Calculated properties

Calculations on alpha-PbO with DFT-HSE06 yield a computed lowest direct bandgap of 3.260 eV. In experiments on PbO (P4/nmm), the smallest direct gap is 2.84 eV (300 K, optical absorption).
With WC, we obtain for rock-salt ZnO a computed lowest direct bandgap of 2.281 eV. In the lab, ZnO (P63mc) shows a band gap of 3.2 eV (bulk).
Calculations on Pb6S5Se (space group C2/m) (P = 4 GPa) with mBJ (remark: doubtful: the k-points may have missed a band edge, or a crossing of bands) yield a computed lowest direct bandgap of 0.705 eV.
Calculations on HfSnO4 (space group P-4m2) with HSE06@PBE yield a computed lowest direct bandgap of 3.370 eV.
With HSE06@PBE, we obtain for ordered MgS0.25Te0.75 (space group P-4m2) a computed lowest direct bandgap of 2.849 eV.
Calculations on SrMgS2 (space group R-3m) with GW (G₀W₀@PBE) yield a computed lowest direct bandgap of 4.529 eV.
Calculations on Pb3Ge3WO12 (space group R3) (+2% (0001) biaxial strain) with DFT-PBEsol yield a computed lowest direct bandgap of 3.752 eV.
Calculations on ordered Hf0.5Zr0.5O2 (space group P4/mmm) with HSE03 yield a computed lowest direct bandgap of 4.678 eV.
With PBE0, we obtain for TiSiO4 (space group Pnc2) a computed lowest direct bandgap of 5.092 eV.
Calculations on Hf2ZrS6 (space group R-3) with HSE06@PBE yield a computed lowest direct bandgap of 2.443 eV.
Calculations on ordered GaP0.75As0.25 (space group Cm) (+3% [010] uniaxial strain) with HSE06@PBE yield a computed lowest direct bandgap of 1.692 eV.
With HSE06@PBE, we obtain for ferroelectric orthorhombic HfO2 (-1.2% (001) biaxial strain) a computed lowest direct bandgap of 6.446 eV. As measured, unstrained HfO2 (monoclinic, P21/c) has a smallest direct gap of 5.61 eV (powder, 300 K, diffuse reflectance).
Calculations on KScTi2O6 (space group Pmm2) (P = 5 GPa) with DFT-PBE yield a computed lowest direct bandgap of 3.144 eV.
With DFT-PBE, we obtain for ScInO3 (space group R32) (under biaxial strain of +2% in the (0001) plane, other dimensions fixed) a computed lowest direct bandgap of 2.633 eV.
With DFT-PBE, we obtain for Cd2HgZn2S5 (space group Cm) (+1% uniaxial strain along [010], other dimensions held) a computed lowest direct bandgap of 0.899 eV.
Calculations on cubic GeTe (space group Fm-3m) with B3LYP (remark: doubtful: the step to a band edge, which was taken from another method's bands, may not hold here) yield a computed lowest direct bandgap of 0.802 eV.
With GW (G₀W₀@PBE), we obtain for ordered In0.5Al0.5P (space group P-4m2) a computed lowest direct bandgap of 2.307 eV. When In0.5Al0.5P (zincblende random alloy, F-43m) is measured, the smallest direct gap is 2.6 eV (film, low-temperature optical absorption).
Calculations on ordered Cd0.5Zn0.5Te (space group P3m1) (+1.6% (0001) biaxial strain) with HSE06@PBE yield a computed lowest direct bandgap of 1.645 eV.
Calculations on LiInCl4 (space group R-3m) with HSE06@PBE yield a computed lowest direct bandgap of 3.755 eV.
With HSE03, we obtain for ordered YSc0.5Al0.5N2 (space group P2/m) (P = 6 GPa) a computed lowest direct bandgap of 0.991 eV.
With HSE06@PBE, we obtain for BaHgF2Cl2 (space group R-3m) a computed lowest direct bandgap of 4.546 eV.
With HSE06@PBE, we obtain for Cs2FCl (space group R-3m) (-1.2% (0001) biaxial strain) a computed lowest direct bandgap of 6.314 eV.
Calculations on 14H-SiC (+1.6% (0001) biaxial strain) with PBE+D3(BJ) yield a computed lowest direct bandgap of 2.902 eV. In experiments on unstrained SiC (3C, F-43m), the smallest direct gap is 6.0 eV (298 K).
Calculations on LaYAl2O6 (space group R32) (under biaxial strain of +2.4% in the (0001) plane, other dimensions fixed) with HSE06@PBE yield a computed lowest direct bandgap of 6.811 eV.